First-principles data

Q: What does PBEsol give for bismuth incorporated on the cadmium sublattice (next to 4 Te) in CdZnSeTe [P3m1] (substitution level 1/8)?
A: The lattice constant a is 4.272 Å, the unit-cell edge length c is 14.36 Å, the average of the 4 shortest interatomic distances from the doping site is 2.999 Å and the relative change in mean atomic volume is 1.814 %.

Q: What does PBE+D3(BJ) give for nitrogen incorporated on the sulfur sublattice (site 3 of 3) in ordered WS1.5Se0.5 [P3m1] (substitution level 1/12)?
A: The lattice constant a is 3.174 Å, the unit-cell edge length c is 12.20 Å, the average of the 3 shortest interatomic distances from the doping site is 2.017 Å and the relative change in mean atomic volume is -1.402 %.

Task: estimate the r2SCAN result for PdNi7Ge4Si4 [Pm].
Answer: lattice constant a 5.310 Å, length of lattice vector b 6.778 Å, unit-cell edge length c 5.772 Å and conventional unit-cell parameter β 90.15 degrees

Q: What does PBEsol give for ScAl5N6 [Cm]?
A: The lattice constant a is 11.46 Å, the length of lattice vector b is 3.174 Å and the unit-cell edge length c is 7.481 Å.

Task: estimate the PBE+D3(BJ) result for bromine incorporated on the selenium sublattice (site 2 of 3) in ordered GaTe0.25Se0.75 [P3m1] (substitution level 1/12).
Answer: lattice constant a 3.880 Å, unit-cell edge length c 16.10 Å, average of the 3 shortest interatomic distances from the doping site 2.683 Å and relative change in mean atomic volume 0.604 %

Task: estimate the PBE+D3(BJ) result for Bi2Te2Se [R-3m].
Answer: lattice constant a 4.289 Å, unit-cell edge length c 29.69 Å, theoretical density 7.919 g cm⁻³, mean nearest-neighbour distance 3.053 Å and avg. interlayer spacing 9.898 Å
Experimentally, it has a = 4.28, c = 29.86 Å (tetradymite type, hexagonal axes) and a density of 7.5 g/cm³ (kawazulite).

Task: estimate the LDA result for oxygen incorporated on the carbon sublattice (site 1 of 3) in Ti6C5N [C2/m] (substitution level 1/15).
Answer: lattice constant a 5.200 Å, length of lattice vector b 8.996 Å, unit-cell edge length c 5.194 Å, average of the 6 shortest interatomic distances from the doping site 2.161 Å and relative change in mean atomic volume -0.248 %

Task: estimate the PBE+D3(BJ) result for Mo2SSe2Te [P3m1].
Answer: lattice constant a 3.298 Å and unit-cell edge length c 12.78 Å

Task: estimate the r2SCAN result for gold incorporated on the copper sublattice in Ti2Cu [I4/mmm] (11.1% Au-doped).
Answer: lattice constant a 2.931 Å, unit-cell edge length c 10.80 Å, average of the 12 shortest interatomic distances from the doping site 2.806 Å and relative change in mean atomic volume 1.464 %

Task: estimate the r2SCAN result for hexagonal WO3 [P6/mmm].
Answer: lattice constant a 7.404 Å and unit-cell edge length c 3.808 Å
As measured, it has a = 7.298, c = 3.899 Å (diffraction).

Task: estimate the PBEsol result for C substituting for N (site 2 of 2) in β-Si3N4 [P63/m] (1 in 16).
Answer: lattice constant a 7.642 Å, unit-cell edge length c 2.929 Å, average of the 3 shortest interatomic distances from the doping site 1.803 Å and relative change in mean atomic volume 1.310 %

Q: What does r2SCAN give for antimony incorporated on the cadmium sublattice in zinc-blende CdTe [F-43m] (substitution level 1/16)?
A: The lattice constant a is 6.602 Å, the average of the 4 shortest interatomic distances from the doping site is 3.048 Å and the relative change in mean atomic volume is 2.015 %.

Task: estimate the LDA result for Ti substituting for Ta in K2TaNbO6 [P4/mmm] (1 in 4).
Answer: lattice constant a 3.951 Å, unit-cell edge length c 7.902 Å, average of the 6 shortest interatomic distances from the doping site 1.971 Å and relative change in mean atomic volume -0.643 %

Task: estimate the PBE result for Al substituting for Ge in MgGeN2 [P3m1] (1 in 9).
Answer: lattice constant a 3.231 Å, unit-cell edge length c 5.429 Å, mean nearest-neighbor distance d_NN of the dopant site 1.818 Å and relative change in mean atomic volume -0.605 %

Task: estimate the PBE+D3(BJ) result for bromine incorporated on the sulfur sublattice (next to 3 V) in MoVS4 [P-6m2] (substitution level 1/16).
Answer: lattice constant a 3.146 Å, unit-cell edge length c 11.97 Å, average of the 3 shortest interatomic distances from the doping site 2.539 Å and relative change in mean atomic volume 1.428 %

Task: estimate the r²SCAN+rVV10 result for phosphorus incorporated on the tellurium sublattice (site 4 of 5) in W2Mo2Te5SSe2 [Cm] (substitution level 1/10).
Answer: lattice constant a 28.04 Å, length of lattice vector b 3.423 Å, unit-cell edge length c 5.908 Å, average of the 3 shortest interatomic distances from the doping site 2.403 Å and relative change in mean atomic volume -1.522 %

Q: What does PBEsol give for cubic GeTe?
A: The lattice constant a is 5.905 Å, the theoretical density is 6.461 g cm⁻³, the mean nearest-neighbour distance is 2.952 Å and the shortest interatomic distance is 2.952 Å.
Experiment gives it a = 6.01 Å (β, rock-salt, high-temperature phase, stable above 630-700 K) and a density of 6.16 g/cm³ (cubic, 298 K).

Q: What does PBE+D3(BJ) give for HfVS4 [P2/m]?
A: The lattice constant a is 5.582 Å, the length of lattice vector b is 3.416 Å, the unit-cell edge length c is 5.934 Å, the theoretical density is 5.249 g cm⁻³, the mean nearest-neighbour distance is 2.416 Å and the conventional unit-cell parameter β is 90.13 degrees.

Task: estimate the r2SCAN result for In6P4AsSb [Cm].
Answer: lattice constant a 22.21 Å, length of lattice vector b 4.276 Å, unit-cell edge length c 7.411 Å and conventional unit-cell parameter β 109.4 degrees

Q: What does PBEsol give for La2PtZnGe2 [P-6m2]?
A: The lattice constant a is 4.307 Å and the unit-cell edge length c is 8.426 Å.

Task: estimate the PBEsol result for hexagonal FeGe [P6/mmm].
Answer: lattice constant a 4.914 Å, unit-cell edge length c 3.988 Å, theoretical density 7.674 g cm⁻³, mean nearest-neighbour distance 2.449 Å and shortest interatomic distance 2.447 Å
When it is measured, a = 5.002, c = 4.055 Å (hexagonal B35 (CoSn type)).

Q: What does PBE+D3(BJ) give for scandium incorporated on the lanthanum sublattice in 2H-LaBr2 (substitution level 1/8)?
A: The lattice constant a is 4.026 Å, the unit-cell edge length c is 13.63 Å, the average of the 6 shortest interatomic distances from the doping site is 2.782 Å and the relative change in mean atomic volume is -2.707 %.

Task: estimate the PBE result for NbWO4 [Cmmm].
Answer: lattice constant a 7.037 Å, length of lattice vector b 7.101 Å, unit-cell edge length c 2.798 Å, theoretical density 8.094 g cm⁻³, mean nearest-neighbour distance 2.009 Å and shortest interatomic distance 1.972 Å

Q: What does PBEsol give for a substitutional ruthenium impurity in hcp Pt (substitution level 1/36)?
A: The lattice constant a is 2.727 Å, the unit-cell edge length c is 4.680 Å, the average of the 12 shortest interatomic distances from the doping site is 2.746 Å and the relative change in mean atomic volume is -0.362 %.